DFT results

1. L12 Fe<sub>3</sub>Ge: r2SCAN+rVV10 density of states within about 0.4 eV of the Fermi level 0.453 states/eV per atom, spin polarisation near the Fermi level -3.55 %, largest spin moment on one atom 2.726 μB [expt.: ordered moment 2.2 μB (for Fe, by magnetisation measurements)]
2. HfZr<sub>2</sub>MoC<sub>4</sub> (space group R3m), (11-20) face, 6.5 Å thick layer: r2SCAN+SOC density of states within about 0.2 eV of the Fermi level 0.354 states/eV per atom
3. Ag<sub>3</sub>AsSe<sub>4</sub> (space group P-43m), S incorporated on the Se sublattice, 1 out of 16: LDA density of states within about 0.4 eV of the Fermi level 0.444 states/eV per atom
4. BaCu<sub>2</sub>P<sub>2</sub> (space group P4/nmm), (100) face, 4.2 Å thick layer: HSE density of states within about 0.2 eV of the Fermi level 0.304 states/eV per atom
5. Mg<sub>2</sub>Ge (space group P31m): HISS density of states within about 0.4 eV of the Fermi level 0.148 states/eV per atom
6. Hf<sub>3</sub>S<sub>2</sub>Se<sub>2</sub>Te<sub>2</sub> (space group C2), two-dimensional crystal, 2L: HSE12s ionization potential 5.85 eV
7. chalcopyrite ZnGeAs<sub>2</sub>, Cl incorporated on the As sublattice, 1 out of 16: r²SCAN substitution energy 0.79 eV
8. Ge<sub>5</sub>Si (space group P2<sub>1</sub>/m): MACE-MPA-0 (machine-learned potential) volume 22.8 Å³ per atom
9. YPdAl<sub>5</sub> (space group P4/mmm), Zn incorporated on the Pd sublattice, 1 out of 4: SG4 substitution energy 2.57 eV
10. Ni<sub>2</sub>HfGe<sub>2</sub> (space group I4/mmm), (100) face, 5.7 Å thick layer: HSE (remark: doubtful: it includes the strain energy of another functional's geometry) surface energy 2.01 J/m²
11. BaAg<sub>2</sub>Te<sub>2</sub> (space group Pnma), (010) face, 9.2 Å thick layer: HISS (remark: doubtful: it includes the strain energy of another functional's geometry) surface energy 0.41 J/m²
12. AgNCO (space group R-3): HSE lattice constant a 16.11 Å, lattice constant c 5.759 Å [expt.: a = 15.427, c = 5.726 Å (trigonal, single crystal, X-ray diffraction)]
13. AlB<sub>3</sub>N<sub>4</sub> (space group R3m), (11-20) face, 6.7 Å thick layer: r²SCAN surface energy 1.50 J/m²
14. Ag<sub>4</sub>Hg<sub>2</sub>Sn<sub>2</sub>SOTe<sub>6</sub> (space group Cm): r²SCAN (remark: doubtful: the gap is so narrow that the bands may be inverted) hole mass (harmonic mean over directions) 0.280 m_e
15. NbW<sub>2</sub>S<sub>3</sub>Te<sub>3</sub> (space group Cm), N incorporated on the S sublattice (site 2 of 3), 1 out of 9: r2SCAN+rVV10 lattice constant a 13.80 Å, lattice constant b 3.395 Å, lattice constant c 10.47 Å, mean distance from the doped site to its 3 nearest neighbours 1.994 Å, change in volume per atom -0.626 %
16. Ta<sub>3</sub>Te<sub>4</sub> (space group P6<sub>3</sub>/m): MACE-MPA-0 (machine-learned potential) elastic constant C44 51.68 GPa, Poisson's ratio (Hill average) 0.258, longitudinal speed of sound in a polycrystal 3.272 km/s, transverse speed of sound in a polycrystal 1.869 km/s, elastic Debye temperature 209.2 K
17. FeCoNi<sub>4</sub> (space group P3m1): HSE density of states within about 0.4 eV of the Fermi level 0.387 states/eV per atom, spin polarisation near the Fermi level -45.21 %, largest spin moment on one atom 3.171 μB
18. Ga<sub>3</sub>Al<sub>4</sub>BN<sub>8</sub> (space group Cm), neutral Al vacancy (site 2 of 3), 32-site supercell: TASK (remark: doubtful: the moment doesn't fit the electron count, so bands are partly filled on this k-mesh) net spin moment of the cell 1.997 μB, largest spin moment on one atom 0.509 μB
19. Ti6NbBi (space group Amm2), Sb substituting for Bi, 1 in 4: r2SCAN+SOC (remark: doubtful: it includes the strain energy of another functional's geometry) substitution energy -1.10 eV
20. CsAgBr2Cl (space group I4/mmm), neutral Cl vacancy, 30-atom cell: LDA (remark: doubtful) net spin moment of the cell 0.000 μB, largest spin moment on one atom 0.001 μB
21. CoGe (space group Pnma), (001) surface, 12.1 Å film: LDA work function 4.47 eV
22. SrNi<sub>2</sub>Ga<sub>9</sub> (space group P6/mmm): HSE12s density of states within about 0.4 eV of the Fermi level 0.275 states/eV per atom
23. Ga<sub>8</sub>Te<sub>3</sub>SeS<sub>4</sub> (space group P1), neutral Ga interstitial, 32-atom cell, chemical potentials of the pure elements: rVV10 defect formation energy 0.91 eV
24. Sn<sub>6</sub>SiO<sub>8</sub> (space group F-43m), Fe incorporated on the Si sublattice, 1 out of 4: GGA-PBEsol (remark: doubtful: the moment doesn't fit the electron count, so bands are partly filled on this k-mesh) net spin moment of the cell 4.188 μB, largest spin moment on one atom 3.587 μB